Computed values

With r2SCANh, we obtain for La2TiO5 in Pnma (+0.8% uniaxial strain along [100]) a calculated smallest direct gap of 4.882 eV. When O4 Si1 Zr1 (I41/amd) is measured, the formation enthalpy is -2034 kJ/mol, or -3.514 eV per atom. With LDA, we obtain for cubic O4 Si1 Zr1 in F-43m a formation energy of -3.18 eV/atom. With PBEsol, we obtain for monoclinic Nb1 Si8 Ta1 Ti2 in Cm (uniaxial strain ε = -1% along [001]) a density of states within about 0.4 eV of the Fermi level of 0.397 states/eV per atom, an energy relative to the unstrained cell of 0.789 meV/atom and a uniaxial stress, positive in tension of -1.740 GPa. With PBEsol, we obtain for monoclinic N8 Nb7 Ti1 in P2/m a formation energy of -1.30 eV/atom. Calculations on tetragonal Ag3 Au2 Zn3 in P4mm (with the lattice vectors of Au₂Ag₃Cu₃) with LDA (remark: doubtful) yield a density of states within about 0.2 eV of the Fermi level of 0.231 states/eV per atom. With PET-OMat-S+D3(BJ) (machine-learned potential), we obtain for tetragonal Mg1 O6 Sn5 in P4mm (-0.8% equibiaxial strain in (001)) an energy relative to the unstrained cell of 1.116 meV/atom and a mean in-plane stress, positive in tension of -1.333 GPa. With PBE, we obtain for orthorhombic Pt1 Rb2 S2 in Immm (remark: without LO-TO splitting) a highest zone-center phonon of 332 cm-1. With Stillinger-Weber (force field), we obtain for trigonal ordered Cd₀.₅Hg₀.₅Se in P3m1 (uniaxial strain ε = -1.2% along [1-100]) (remark: without LO-TO splitting) a highest zone-center phonon of 250 cm-1. Calculations on rhombohedral Mg4 O7 Zn3 in R3m (+0.5% equibiaxial strain in (0001)) with PBEsol yield a calculated smallest direct gap of 2.270 eV. With GW (G0W0 from PBE), we obtain for monoclinic ordered Hf₀.₇₅Zr₀.₂₅O₂ in C2/m a calculated band gap of 5.52 eV. Calculations on hexagonal N3 Ru1 V1 Zr1 in P-6 with PET-OMat-S (machine-learned potential) yield a shear modulus (Hill average) of 73.36 GPa, a Young's modulus (Hill average) of 199.3 GPa, an elastic constant C11 of 306.3 GPa, an elastic constant C12 of 194.2 GPa, an elastic constant C13 of 169.6 GPa and an elastic constant C33 of 447.1 GPa. As measured, unstrained Ni3Pt (Cu3Au type, Pm-3m) has a saturation moment per atom of 0.415 μB (0 K, ordered state). With WC, we obtain for Ni3Pt in Pm-3m (on the lattice of Ni3Fe) a magnetic moment of 0.49 μB/atom. Calculations on Sc5AlN6 in P-6m2 with PBE yield a calculated band gap of 0.79 eV. Calculations on orthorhombic Eu3 Rh1 Zn10 in Pmmm with PBE+U yield a magnetic moment of 1.57 μB/atom. Calculations on trigonal ordered Cd₀.₅Zn₀.₅S in P3m1 with GW (G0W0 from PBE) yield a calculated smallest direct gap of 2.421 eV. Calculations on cubic Ag1 Li3 in Fm-3m with WC yield a density of states within about 0.2 eV of the Fermi level of 0.384 states/eV per atom and a mean Fermi velocity of 7.346 10⁵ m/s. With HSE06@PBE, we obtain for trigonal Cl3 K2 Na1 in P-3m1 (+1.5% biaxial strain parallel to (0001), zero out-of-plane strain) a calculated smallest direct gap of 6.319 eV. Calculations on hexagonal C2 Hf1 Si1 in P6₃mc (-0.8% equibiaxial strain in (0001)) with PBE yield a hole mass (harmonic mean over directions) of 0.329 m_e. With PBEsol, we obtain for cubic Ga3 Te4 in Fd-3m a density of 6.065 g/cm³, a mean distance to the nearest neighbour of 2.708 Å, a lattice constant a of 11.64 Å and a mean distance from the Ga site to its first shell of neighbours of 2.788 Å. With PBEsol, we obtain for monoclinic Ag1 Al1 Na4 Sn2 in C2/m (uniaxial strain ε = +1% along [001]) an energy relative to the unstrained cell of 0.248 meV/atom and a uniaxial stress, positive in tension of 0.421 GPa. Calculations on rhombohedral ordered Si₀.₅Ge₀.₅ in R3m (-3% equibiaxial strain in (11-20)) with Tersoff (force field) yield a volume of 20.4 Å³/atom. Calculations on orthorhombic Fe3 Li4 Mo1 P4 in Amm2 with revPBE (remark: doubtful: it includes the strain energy of another functional's geometry) yield a formation energy of -0.56 eV/atom. Calculations on tetragonal Fe1 Nb1 O6 Sn2 in P4/mmm with r2SCAN yield a density of states within about 0.2 eV of the Fermi level of 0.124 states/eV per atom, a spin polarisation near the Fermi level of -18.94 % and a largest spin moment on one atom of 3.996 μB. With PBE, we obtain for trigonal Ba2 O1 Te1 in P3m1 a lowest optical phonon at the zone centre (negative if imaginary) of 24.31 cm⁻¹ and a mean electronic relative permittivity of 4.637.